Formula & Symmetry & Case & Theory & Remark & Result & expt. \\
\hline
Hf2ZrSe6 & P-31m & two-dimensional crystal, 1 monolayer & LDA & - & ionization potential 5.74 eV & - \\
β-InSe & P63/mmc & sheet, 1 layer & HSE06@PBE & - & calculated band gap 2.38 eV & bulk InSe (P63/mmc): band gap = 1.28 eV \\
WMo2 & P-3m1 & Cr-for-W substitution, 16.7% Cr-doped & PBEsol & - & density of states within about 0.4 eV of the Fermi level 0.607 states/eV per atom & - \\
Sc4Se3Te3 & P1 & neutral Se vacancy (site 1 of 2), 30-atom cell & PBEsol & - & mean outward shift of the defect site's first shell of neighbours 0.517 Å; largest shift of a host atom 0.888 Å & - \\
ZrCoH3 & Cmcm & (100)-oriented surface, 3.5 Å slab & PBE & - & surface energy 1.50 J/m² & - \\
Pb4Al2TaNbO12 & I4/mmm & - & PBEsol0 & - & calculated widest gap near the Fermi level 2.854 eV; calculated gap between filled and empty levels 2.854 eV & - \\
ScGe2SbS5 & P3m1 & sheet, 1 layer & r2SCAN & doubtful & electron affinity 5.59 eV & - \\
Co3NiSi8 & I4/mmm & - & PBEsol & - & density of states within about 0.4 eV of the Fermi level 0.269 states/eV per atom & - \\
HfTi7Si8 & Pm & - & r2SCAN & - & lattice constant a 8.241 Å; lattice constant b 3.653 Å; lattice constant c 8.278 Å & - \\
TaNb3O8 & Cmmm & (010)-oriented surface, 3.5 Å slab & PBE & - & work function 5.43 eV & - \\
antifluorite Rb2Se & Fm-3m & (110) surface, 23.0 Å film & PBE0@PBE & - & ionization potential 4.43 eV & - \\
Ge5SiN8 & F-43m & neutral O interstitial, 28-atom cell, from the pure elements & r2SCAN & doubtful: it includes the strain energy of another functional's geometry & defect formation energy 1.13 eV & - \\
TiWO5 & Pmn2_1 & (100)-oriented surface, 9.5 Å slab & r2SCAN & - & electron affinity 5.39 eV & - \\
SnGeSe4 & C2/m & two-dimensional crystal, 2 monolayers & PBE+D3(BJ) & - & electron affinity 5.63 eV & - \\
RuNiGe2 & P2_1 & (001)-oriented surface, 4.7 Å slab & r2SCAN & - & surface energy 1.11 J/m² & - \\
SnGeTe2Se2 & - & two-dimensional crystal & PBE & doubtful: it includes the strain energy of another functional's geometry & energy of mixing from SnGeSe4 and SnGeTe4 as such sheets 30.70 meV/atom & - \\
MgZnO2 & P-4m2 & - & MACE-MPA-0 (machine-learned potential) & - & volume 12.3 Å³ per atom & - \\
GaAl2As3 & I-4m2 & (100) surface, 8.1 Å film & PBE & - & mean distance to the nearest neighbour 2.466 Å; distance between the film's outermost nuclei 6.606 Å; shortest distance between two atoms 2.448 Å & - \\
WMoN2 & Pnnm & (100)-oriented surface, 9.9 Å slab & PBEsol & doubtful: it includes the strain energy of another functional's geometry & surface energy 2.36 J/m² & - \\
Ge4SSe3 & Pmc21 & sheet, 2 layers & LDA & - & calculated band gap 1.03 eV & GeS0.25Se0.75 (alloy, Pnma): band gap = 1.27 eV (nanostructure, diffuse reflectance) \\
Sr2TiNbO6 & P4/mmm & neutral O vacancy (next to 2 Nb), 30-atom supercell & r2SCAN+D3(BJ)-ATM & - & density of states within about 0.4 eV of the Fermi level 0.252 states/eV per atom & - \\
orthorhombic CrVO4 & Cmcm & - & PBE & - & largest spin moment on one atom 2.301 μB & ordered moment = 2.1 μB (for Cr, 4.2 K) \\
PtPdSi & F-43m & Fe substituting for Pd, 1 in 8 & PBE & - & lattice constant a 5.701 Å; mean distance from the doped site to its 4 nearest neighbours 2.357 Å; change in volume per atom -1.556 % & - \\
SnSSe & P3m1 & sheet, 4 layers & LAK & - & mean electron mass 0.38 electron masses & - \\
rocksalt TiC & Fm-3m & W-for-Ti substitution, 1 of 16 replaced & RPBE & doubtful: it includes the strain energy of another functional's geometry & substitution energy 0.89 eV & - \\
galena (PbS) & Fm-3m & (001) surface, 12.0 Å film & r2SCAN & - & ionization potential 4.67 eV & PbS (Fm-3m): ionisation energy = 5 eV (photoemission threshold) \\
K2PtC2 & - & (11-20) slab, thickness ≈ 10 Å, indices referred to the ordered cell, Na substituted for the outermost K & TPSS & - & ionization potential 3.08 eV & - \\
Co3ZnF8 & P2/m & - & HSEsol & - & calculated band gap 4.44 eV & - \\
B2 RuTi & Pm-3m & (110)-oriented surface, 8.7 Å slab & revPBE & - & work function 4.39 eV & - \\
MgSnN2 & R3m & neutral antisite Mg on the Sn sublattice, 64-atom supercell & r2SCAN+D3(BJ)-ATM & - & calculated widest gap near the Fermi level 0.201 eV; calculated gap between filled and empty levels 0.000 eV & undoped MgSnN2 (alloy, Fm-3m): band gap = 2.3 eV \\
Bi2SSeTe & R3m & two-dimensional crystal, 3 monolayers & PBE+D3(BJ) & doubtful & ionization potential 5.18 eV & - \\
AgAl & P-6m2 & - & AM05 & doubtful: it includes the strain energy of another functional's geometry & energy of formation -0.07 eV per atom & - \\